Li₂VTe₂O₉ in P-1, #2; r²SCAN+U; ρ 4.59 g/cm³; decomposition energy ΔE_d (compound minus competing phases) 22 meV/atom
RbCuCd(CN)4 in I-4m2; DFT-r2SCAN; total magnetic moment per atom 0.00 μ_B/atom
B2 BaS; DFT-HSE06; theoretical minimum direct energy gap 2.51 eV; vs experiment: BaS (phase not stated): smallest direct gap 3.94 eV (2 K, at X)
Hg₆Ge₃S₁₁ in P1, #1; DFT-r2SCAN; total magnetic moment per atom 0.00 μ_B/atom
Li3Fe2O5 in C2/m; r²SCAN+U; V/N 8.6 Å³/atom
KNi2AlO6 in C2/m; r²SCAN+rVV10; ρ 3.66 g/cm³; atomisation energy per atom 4.95 eV atom⁻¹
Rb₃Mn₂Sb₂F₁₃ in C2/m, #12; r²SCAN+U; total magnetic moment per atom 0.00 μ_B/atom
Cr₂VS₃ in P6₃/mcm, #193; DFT-r2SCAN; largest atom-resolved magnetic moment 3.40 μ_B; μ_0M 0.00 T; spin polarization ratio at the Fermi energy (absolute value) 0.0 %; energy of the lowest non-ferromagnetic order relative to the ferromagnetic state -157 meV per magnetic atom
NaTaWH6 in F-43m; DFT-r2SCAN; E_form 0.00 eV atom⁻¹
LiMnF₄ in C2/c, #15; r²SCAN+U+rVV10; V/N 10.6 Å³/atom
Cd₂AsCl in P-4m2, #115; DFT-r2SCAN; E_form -0.59 eV atom⁻¹
sulvanite-type Cu3TaSe4 in P-43m; DFT-HSE06; theoretical band gap 2.43 eV; vs experiment: band gap 2.43 eV (powder, optical absorption)
K3Cr(O2)4 in I-42m; r²SCAN+U (remark: the magnetic order is undecided); largest atom-resolved magnetic moment 1.12 μ_B; μ_0M 0.07 T; energy of the lowest non-ferromagnetic order relative to the ferromagnetic state 0.0 meV per magnetic atom
FeCoOsGe in F-43m; DFT-r2SCAN; E_form -0.03 eV atom⁻¹
Sc₂FeH₂ in I4/mmm, #139; DFT-r2SCAN; V/N 12.5 Å³/atom
BaSb in C2/m, #12; r²SCAN+rVV10, harmonic; frequency of the lowest-lying optic mode at the Brillouin-zone centre (r²SCAN, imaginary taken as negative) 52 cm^-1; r2SCAN wavenumber of the highest optical mode at Γ excluding the non-analytical term 168 cm^-1; r2SCAN frequency of the softest cell-doubling mode (imaginary shown as negative) 26 cm^-1; r2SCAN imaginary soft-mode frequency (most negative value, 0 if none) 0 cm^-1; max. phonon freq. (r2SCAN) 168 cm^-1; r²SCAN mean phonon frequency 85 cm^-1
NaBeCrF5 in C2/c; r²SCAN+U; E_form -3.09 eV atom⁻¹
monoclinic Gd₂O₃ in C2/m, #12; DFT-r2SCAN; compression modulus 146 GPa; vs experiment: bulk modulus 114 GPa (powder, sonic resonance)
BaOsO₃ in Pm-3m, #221; DFT-r2SCAN; total magnetic moment per atom 0.00 μ_B/atom
LiGeN in R-3m, #166; r²SCAN+rVV10; shear elastic modulus 19 GPa; Young's modulus 50 GPa
NaAg(NO₂)₂ in Fdd2, #43; DFT-r2SCAN; theoretical band gap 2.38 eV
Pb₂CdF₆ in I4/mmm, #139; PBE0; theoretical minimum direct energy gap 5.72 eV; ρ 7.40 g/cm³; decomposition energy ΔE_d (compound minus competing phases) 24 meV/atom
TiTaB₆ in Cm, #8; DFT-r2SCAN; E_form -0.62 eV atom⁻¹
SrNi₃O₆ in Cm, #8; r²SCAN+rVV10; total magnetic moment per atom 0.00 μ_B/atom